Calculated properties

| Crystal | Space group | Case | Theory | Remark | Result | experiment |
|---|---|---|---|---|---|---|
| ordered In1.5Al1.5NAs2 | P3m1 | - | PET-OMat-S (machine-learned potential) | - | mean atomic volume 21.7 Å3/atom | - |
| Ta2SrLi2Se7 | I4/mmm | - | DFT-PBE | doubtful: it includes the strain energy of another functional's geometry | ΔHf -0.88 eV per atom | - |
| CaCu5-type Cu5Sr | P6/mmm | - | WC | - | DOS within ~0.2 eV of EF 0.448 states/eV per atom | - |
| hexagonal BN | - | +0.75% shear strain between [11-20] and [1-100] | non-SCC DFTB+LJ (tight binding) | - | theoretical minimum vertical band gap 3.401 eV | BN (hexagonal (layered), P63/mmc): smallest direct gap 6.42 eV (film, 300 K, photocurrent excitation spectroscopy) |
| MoS2 | - | two-dimensional structure, +0.8% uniaxial strain in its plane, at right angles to a shortest lattice vector | SevenNet-l3i5 (machine-learned potential) | without LO-TO splitting | ω_max(Γ) 467 1/cm | - |
| B3N2P | Cm | -2.4% uniaxial strain along [010] | GFN1-xTB (tight binding) | doubtful | electron effective mass 2.58 mₑ | - |
| Hf3ZrO8 | P-4m2 | -3% biaxial strain in the (001) plane | PET-OMat-S (machine-learned potential) | - | E(ε) − E(0) 37.25 meV per atom; direction-averaged in-plane stress σip (positive for tension) -18.26 GPa | - |
| LiCuV3O7 | P21/m | - | PBE+U | - | cell parameter a 7.576 Å; lattice parameter b 3.806 Å; cell parameter along the c axis 9.380 Å; β (conventional cell) 97.70 degrees | - |
| ZrPtS4 | P2/m | -3% biaxial strain in the (100) plane | PET-OMAD-S+D3(BJ) (machine-learned potential) | - | mean atomic volume 17.8 Å3/atom | - |
| AlW | Cmmm | - | DFT-PBEsol | doubtful | average electron speed at the Fermi level 6.964 10⁵ m/s | - |
| Sn3HgS4 | R-3m | - | DFT-PBE | - | ΔHf -0.29 eV per atom | - |
| Zn5Ge | R32 | +1.5% biaxial strain in the (0001) plane | DFT-PBE | - | mean atomic volume 17.0 Å3/atom | - |